Calculated properties

With Boltzmann equation in PET-OMat, on a structure that the potential relaxed and DFT didn't, we obtain for RbGd2CuS4 (rubidium gadolinium copper sulfide) [Cmcm, No. 63] (temperature: 300) (remark: without scattering by spins) a MLIP-based phonon thermal conductivity in the b direction at 300 K from Boltzmann transport theory of 1.94 W/m-K and a κph ∥ c (300 K, BTE, ML potential) of 1.95 W/m-K.
With r2SCAN+U, we obtain for spinel MnGa2O4 a shear elastic modulus of 70 GPa and a Young's modulus of 185 GPa.
Calculations on CaRh [Cmcm] with r²SCAN (remark: the magnetic order is undecided) yield a magnetic moment of 0.00 μB/atom.
With r²SCAN, we obtain for Fe4Co [I4/mmm] a formation energy of -0.11 eV atom⁻¹.
Calculations on Sr2AmZrO6 [P4/mmm] with HSE06 with independent particles yield an independent-particle optical dielectric constant from the HSE06 band structure of 3.92 and a linear absorption coefficient at a wavelength of 193 nm from HSE06 hybrid-functional bands of 34.75 per μm.
With r²SCAN, we obtain for PrScGe (praseodymium scandium germanide) [I4/mmm, No. 139] (remark: 4f moments left out) a magnetic moment of 0.33 μB/atom. Measurements on it find a saturation moment per atom of 0.7833 μB (polycrystal, 2 K, magnetization).
With r2SCAN's bands fitted to HSE06's (with spin-orbit coupling), we obtain for SnGeTe2 [R3m, No. 160] an input bandgap (HSE06+SOC) of 0.40 eV.
With r²SCAN, we obtain for La2SiP [C2/m, No. 12] a bulk modulus K of 61 GPa.
With r²SCAN, we obtain for the La-Al compound La3Al11 [Immm, No. 71] a formation energy of -0.41 eV atom⁻¹. When it is measured, the formation enthalpy is -574 kJ/mol (powder, direct calorimetry).
With HISS, we obtain for Zn4Se3S [R3m] a theoretical electronic band gap at the HISS level of 2.93 eV and a theoretical HISS minimum direct gap minus fundamental gap of 0.00 eV.
With r2SCAN+rVV10, we obtain for Cs6ReAs4 [P63mc] a formation energy of -0.52 eV atom⁻¹.
With a device simulation on DFT inputs, we obtain for Ba3MgSb2O9 [P63/mmc] (wavelength: 213, thickness: 1200, diameter: 40, bias: 3, gap: HSE06, bands: semilocal, electron mobility: 200) (remark: with an input set by hand) a μe in the photodiode of 200.0 cm2/V·s.